Computed values

Within r2SCAN, K6IrF12 (space group R-3) is found to have a local magnetic moment on Ir of 0.95 μB.
Within r²SCAN+rVV10, Eu5Bi3 (space group P63/mcm) is found to have a local magnetic moment on Bi of -0.12 μB.
Within r²SCAN+U+rVV10, RbCo2SnCl8 (rubidium cobalt tin chloride) (space group R-3) is found to have a local magnetic moment on Co of 2.52 μB and a local magnetic moment on Sn of -0.23 μB.
Within r²SCAN+U, FrEu2Cr2F11 (francium europium chromium fluoride) (space group I4/mmm) is found to have a local magnetic moment on Eu of 6.77 μB and a local magnetic moment on Cr of -2.45 μB.
Sr10RhRu4O20 (strontium rhodium ruthenium oxide) (space group I4/m) was studied in r2SCAN, where its local magnetic moment on Rh equals 0.20 μB and its local magnetic moment on Ru equals 1.17 μB.
the Pd-Pt-Ag compound Pd8Pt2Ag (space group C2/m) was studied in r2SCAN, where its local magnetic moment on Pt equals 0.39 μB.
MnCoSi (space group P-62m) was studied in r2SCAN, where its local magnetic moment on Mn equals 3.32 μB and its local magnetic moment on Co equals 1.15 μB. Experiment gives MnCoSi (Pnma) an ordered moment of 0.4 μB (for Co, 4.2 K, neutron diffraction). Experiment gives MnCoSi (TiNiSi type, Pnma) an ordered moment of 3 μB (for Mn, approximate).
Within r2SCAN, ScFeP (space group Pnma) is found to have a local magnetic moment on Sc of -0.21 μB and a local magnetic moment on Fe of 2.44 μB.
Within r2SCAN, the Ti-Ni-Al compound Ti2Ni9Al (space group P4/mmm) is found to have a local magnetic moment on Ti of -0.04 μB.
Within r²SCAN+U, CaLaFeMoO6 (space group Pc) is found to have a local magnetic moment on Fe of 3.94 μB and a local magnetic moment on Mo of -0.99 μB.
the Ti-Mn compound Ti2Mn (space group I4/mmm) was studied in r2SCAN, where its local magnetic moment on Ti equals 0.59 μB and its local magnetic moment on Mn equals -0.62 μB.
Within r2SCAN, V6CrCo (space group Cmmm) is found to have a local magnetic moment on Co of 0.38 μB.
CuPuCl4 (copper plutonium chloride) (space group C2/c) was studied in r²SCAN+rVV10, where its local magnetic moment on Pu equals 4.71 μB.
the Ni-Cu-Ga compound Ni9Cu2Ga (space group P4/mmm) was studied in r2SCAN, where its local magnetic moment on Cu equals 0.03 μB.
Within r2SCAN, V6WFe (space group Amm2) is found to have a local magnetic moment on W of -0.14 μB and a local magnetic moment on Fe of -1.74 μB.
LuPu2O4 (lutetium plutonium oxide) (space group Fd-3m) was studied in r2SCAN, where its local magnetic moment on O equals -0.04 μB.